Computed values

formula & symmetry & system & functional & remark & result & expt. \\
\hline
monocalcium aluminate & P2$_{1}$/m, No. 11 & - & r2SCAN & - & V/N 10.3 Å^3/atom & CaAl2O4 (P21/c): volume = 12.73 Å³/atom (diffraction) \\
Sc$_{3}$P$_{2}$Se & P-3m1, No. 164 & - & r2SCAN & - & ΔH$_{f}$ -1.81 eV/atom & - \\
Te17Se12 & P1 & (1-11) surface & r2SCAN+rVV10 & - & surface energy 0.25 J m⁻² & - \\
Pt3Sn2Sb4 & Pbca & - & r2SCAN & - & G 29 GPa; E 81 GPa & - \\
ZnIn$_{2}$GeN$_{4}$ & Pmn2$_{1}$, No. 31 & neutral nitrogen monovacancy (V$_{N}$), N-rich & r2SCAN & - & defect formation energy 1.44 eV & - \\
ZrGe$_{2}$O$_{6}$ & P-31m, No. 162 & - & a fit to the RPA's screening (on r2SCAN's bands) & - & range-separation parameter 1.49 Å⁻¹ & - \\
Be8Cd7PbGe16P32 & I-4 & (103) surface & r2SCAN & - & surface energy 0.74 J m⁻² & - \\
FeIrO$_{4}$ & I4$_{1}$md, No. 109 & - & HSE06 & - & calculated bandgap energy 0.97 eV & - \\
Li$_{3}$GdI$_{3}$Br$_{3}$ & R3, No. 146 & - & r2SCAN+U, at the ground state's structure & - & Ce(III) 5d level depth below E$_{C}$ (est.) 0.64 eV & - \\
MnNiRhSn & F-43m, No. 216 & - & r2SCAN & - & largest local moment 3.97 μ_B; magnetisation μ$_{0M}$ 0.99 T; absolute DOS spin polarization at E$_{F}$ 56 %; energetic preference for ferromagnetism over the lowest-lying alternative ordering 39 meV per magnetic atom & MnNiRhSn (L2_1 Heusler, Fm-3m): saturation moment per atom = 1.01 μB \\
Rh2SnAs & P21/c & (210) surface & r2SCAN & - & work function φ 4.71 eV & - \\
Ba$_{3}$Mn$_{2}$RuO$_{9}$ & R-3m, No. 166 & - & r2SCAN & - & crystallographic density D$_{x}$ 6.39 g/cm3; energy above the lowest-energy combination of other phases 35 meV atom⁻¹; cohesive energy 5.36 eV/atom & - \\
SmTl$_{3}$ & Pm-3m, No. 221 & - & r2SCAN & 4f moments left out & net magnetic moment μ 0.00 μB/atom & - \\
Zn$_{2}$NiSeO$_{6}$ & C2/c, No. 15 & - & r2SCAN+U & - & compression modulus 165 GPa & - \\
ilmenite-type ZnMnO$_{3}$ & - & - & r2SCAN+U (on a learned potential's structures, which DFT didn't relax again where its forces were small, with any size correction from that potential's own relaxations) & - & 3D O vacancy migration barrier 2.08 eV & - \\
CuCd$_{2}$AlTe$_{4}$ & I-42m, No. 121 & - & an optimally tuned hybrid with spin-orbit coupling & - & calculated bandgap energy 1.99 eV & - \\
K$_{2}$SrCdSb$_{2}$ & Pmc2$_{1}$, No. 26 & - & the study of doping limits (r2SCAN, against HSE06's band edges) & - & n-type pinning energy below the CBM -0.31 eV; p-type doping limit above the VBM -0.04 eV; doping limit (lesser of n-type and p-type) -0.31 eV & - \\
potassium cadmium trichloride & Pnma, No. 62 & - & HSE06+D3 & - & calculated lowest direct bandgap 5.28 eV; calculated band gap including spin-orbit coupling 5.10 eV; crystallographic density D$_{x}$ 3.45 g/cm3; energy above the lowest-energy combination of other phases -31 meV atom⁻¹ & density = 3.33 g/cm³ (E24) \\
CaCoGe$_{2}$O$_{6}$ & C2/c, No. 15 & - & r2SCAN+U & - & compression modulus 109 GPa & - \\
tungsten hexaazide & P-3, No. 147 & - & evGW0 from r2SCAN & - & smallest direct gap from eigenvalue self-consistent GW0 3.85 eV & - \\
Sr2Al2SiO7 & Cmm2 & - & r2SCAN & - & crystallographic density D$_{x}$ 3.78 g/cm3; energy above the lowest-energy combination of other phases 22 meV atom⁻¹; cohesive energy 6.25 eV/atom & - \\
CsV$_{4}$S$_{8}$ & C2, No. 5 & - & r2SCAN & - & V/N 25.8 Å^3/atom & - \\
La$_{2}$GdO$_{3}$ & P-3m1, No. 164 & - & r2SCAN & - & net magnetic moment μ 0.00 μB/atom & - \\
Pd$_{2}$B & Pnnm, No. 58 & isolated Sc solute atom & r2SCAN & - & E$_{sol}$(Sc_Pd) -0.82 eV; solution energy of Sc on the Pd site at saturation 1.72 eV; misfit volume of substitutional scandium on the palladium sublattice 6.0 Å^3; Sc–vacancy binding energy for Sc on the Pd site 0.81 eV & - \\